Al2AsP [F-43m] / DFT-PBE / hole eff. mass (directional harmonic avg.) 0.286 m₀
ThSi [P6₃/mmc, no. 194], under uniaxial strain of +3% in the [0001] direction / DFT-r2SCAN / minimum optical phonon frequency ω_min at the Γ point (imaginary modes negative) -49.22 cm-1
SnSSe [P3̄m1, no. 164] / SCAN / theoretical band gap E_g 0.80 eV; vs experiment: SnSSe (alloy, P-3m1): band gap 1.59 eV (nanostructure, diffuse reflectance)
α-Ta₂C [P3̄m1, no. 164], -1% isotropic strain within the (0001) plane / MS2 / volume per atom 13.4 A^3/atom; vs experiment: unstrained Ta2C (P-3m1): volume 13.77 Å³/atom (293 K, diffraction)
In₃TlAs₄ [P3m1, no. 156] / SevenNet-0 (machine-learned potential) / volume per atom 30.4 A^3/atom
Sr2HfSnO6 [I4/m] / SevenNet-0+D3(BJ) (machine-learned potential) (remark: without LO-TO splitting) / highest phonon wavenumber at q = 0 (without LO–TO splitting) 770 cm-1
BiScNa₂Sb [P4/nmm, no. 129], lattice fixed to that of Na₂NdBiSb / DFT-PBE / theoretical band gap E_g 0.00 eV
ZnMgTe₂ [P4̄m2, no. 115], +1.6% isotropic strain within the (110) plane / PET-OMAD-S (machine-learned potential) / volume per atom 30.9 A^3/atom
PbAl2HfO6 [R32] / LDA (VWN) / theoretical lowest direct band-gap energy E_dir 3.155 eV
K2BiNbO6 [P4/mmm], on the lattice of K2TaNbO6 / DFT-PBEsol / average nearest-neighbor distance 2.126 Å / average of the 6 shortest interatomic distances from the Bi site 2.014 Å
CoFeB₂ [Pmn2₁, no. 31] / MACE-MPA-0 (machine-learned potential) (remark: without LO-TO splitting) / highest phonon wavenumber at q = 0 (without LO–TO splitting) 709 cm-1
ZnPt [P4/mmm, no. 123], lattice fixed to that of NiZn / DFT-PBE / average nearest-neighbor distance 2.526 Å / average of the 12 shortest interatomic distances from the Pt site 2.588 Å
AlGa5N6 [P-6m2] / PBEsol+D3(BJ) / CBM effective mass 0.17 m₀
LiZn2 [P6/mmm] / DFT-PBEsol / heat of formation -0.16 eV atom⁻¹
SnCuNi₂ [F4̄3m, no. 216] / DFT-PBE / lattice parameter a 6.005 Å / crystallographic density D_x 9.193 g cm⁻³ / average nearest-neighbor distance 2.600 Å
Sn₃C₂Ge [C222₁, no. 20] / MACE-MPA-0 (machine-learned potential) / incompressibility 91 GPa
SnRuPb₂O₆ [I4/m, no. 87] / DFT-PBEsol / lattice parameter a 5.603 Å / c 8.188 Å / crystallographic density D_x 9.433 g cm⁻³ / average nearest-neighbor distance 2.114 Å
InAl [Pm-3m], on the lattice of InSn / DFT-PBEsol / N(E) within ~0.2 eV of E_F 0.506 states/eV per atom / average v_F 13.23 10⁵ m/s / elastic modulus C11 16.58 GPa / elastic modulus C12 19.01 GPa / elastic modulus C44 4.17 GPa
Bi2Sb2S3Te3 [R3m], +1% biaxial strain in the (001) plane / r2SCAN+D3(BJ) / theoretical band gap E_g 0.44 eV
TiZrN₂ [R3̄m, no. 166], -2.4% isotropic strain within the (0001) plane / DFT-PBE / (0001) out-of-plane strain 1.964 %
Cd₂MgTe₃ [P3m1, no. 156] / LAK / volume per atom 36.6 A^3/atom
VTa₃N₄O₄ [Cm, no. 8] / DFT-PBEsol / heat of formation -1.82 eV atom⁻¹
ReSeTe, free-standing 2D crystal / DFT-PBEsol / average nearest-neighbor distance 2.563 Å / thickness t measured between outermost atomic centres 3.191 Å / lattice parameter a 3.528 Å / average of the 6 shortest interatomic distances from the Re site 2.589 Å
TaWMo2 [Fm-3m] / SevenNet-0 (machine-learned potential) / heat of formation -0.23 eV atom⁻¹